Computed values

Calculations on a neutral Se vacancy (site 6 of 6) in Ga7AlSe6S2 (P3m1) (48-atom cell) with HSE06+D3(BJ) yield a calculated maximum bandgap in the neighbourhood of the Fermi energy of 1.324 eV and a calculated electronic gap between occupied and empty levels of 1.324 eV.
Calculations on the (110) surface of MnNi2Al3 (P4/mmm) (4.0 Å thin film) with DFT (PBEsol) yield a surface energy γ of 1.95 J/m2.
With DFT (PBEsol), we obtain for the (001) surface of PtGeSb (P21/c) (5.8 Å thin film) a surface energy γ of 0.80 J/m2.
With DFT (PBEsol), we obtain for the (100) surface of In3Al2PAs4 (Imm2) (6.2 Å thin film) an E_vac − E_VBM of 5.08 eV.
With r2SCAN meta-GGA, we obtain for RhAgP2O8 (C2/m) a lattice parameter a of 7.969 angstrom, a unit-cell edge length b of 5.208 angstrom, a cell length c of 6.946 angstrom, a density of 4.623 g/cm3, an average nearest-neighbor distance ⟨dNN⟩ of 1.613 angstrom and an average bond length from Ag to its 2 closest atoms of 2.079 angstrom.
Calculations on the neutral O interstitial (O_i) in MgHg2Zn2S5 (R3m) (30 atoms per supercell, pure elements as reference) with HSE06 hybrid DFT yield an E_form of -0.45 eV.
With HSE06 hybrid DFT, we obtain for SrIr5Zn7 (C2) a DOS near EF (about ±0.4 eV) of 0.362 states/eV per atom.
With HSE06 hybrid DFT, we obtain for Pb substituting for Al (next to 6 Al, 2 Cu and 6 Ni) in CoNi3Cu2Al6 (Amm2) (1 in 12) a DOS near EF (about ±0.4 eV) of 0.241 states/eV per atom.
With DD-RSH-CAM, we obtain for SrGaNbO5 (C2/c) a strong-absorption onset (α = 10 μm⁻¹) of 6.520 eV, a R(589 nm) of 9.683 %, an index of refraction at 589 nm of 1.903, a k (589 nm) of 0.000, an index of refraction at 193 nm of 2.686 and a k (193 nm) of 0.082.
Calculations on Te substituting for S (4-fold site) in Bi2OS2 (Cmme) (1 in 12) with rVV10 yield a calculated maximum bandgap in the neighbourhood of the Fermi energy of 0.779 eV and a calculated electronic gap between occupied and empty levels of 0.779 eV. Experimentally, Bi2OS2 (P4/nmm) has an optical gap of 0.99 eV (from a Tauc plot that assumes a direct transition, at an unstated temperature, by diffuse reflectance, on a powder).
With r2SCAN meta-GGA, we obtain for the neutral P vacancy (V_P) (site 1 of 2) in Sr4P2ClBr (P2/m) (32-atom supercell) (remark: doubtful) a net spin magnetization integrated over the cell of 0.000 μB and a maximum site-projected spin moment of 0.000 μB.
With PET-OMat-S (machine-learned potential), we obtain for the (100) surface of Nb2Ir2In (P4/mbm) (3.8 Å film) a surface energy γ of 1.78 J/m2.
Calculations on Hf2Zr2Ti3N7 (R3m) with PET-OMat-S (machine-learned potential) yield an arithmetic mean of the Voigt and Reuss shear moduli of 144.7 GPa, a polycrystalline Young's modulus (Hill) of 363.5 GPa, a C11 of 429.2 GPa, a C12 of 144.7 GPa, a C13 of 168.9 GPa and a C33 of 411.5 GPa.
Calculations on a neutral Pt-on-Ag antisite defect (Pt_Ag) (next to 2 Ag and 10 Pt) in Pt13Ag3 (Amm2) (supercell size: 32 atoms, chemical potential limit: Pt-rich) with PET-OMAD-S (machine-learned potential) yield an E_form of 0.10 eV.
Calculations on the (11-20) surface of Rb2LiCoCl6 (P-3m1) (10.3 Å thin film) with HSE06 hybrid DFT yield an average nearest-neighbor distance ⟨dNN⟩ of 2.472 angstrom, a slab thickness d between the centres of the outermost atoms of 10.07 angstrom and a minimum interatomic distance of 2.236 angstrom.
Calculations on a neutral Si-on-Sn antisite defect (Si_Sn) in Nb4C2SiSn (P-6m2) (32-atom supercell) with MS-B86bl yield a DOS near EF (about ±0.4 eV) of 0.456 states/eV per atom.